Computed values

According to optB88-vdW, C3 S8 (space group P$\bar{1}$) has a mean atomic volume of 20.5 Å³ per atom. In experiments on C3 S8 (P-1), the volume is 20.98 Å³/atom (diffraction).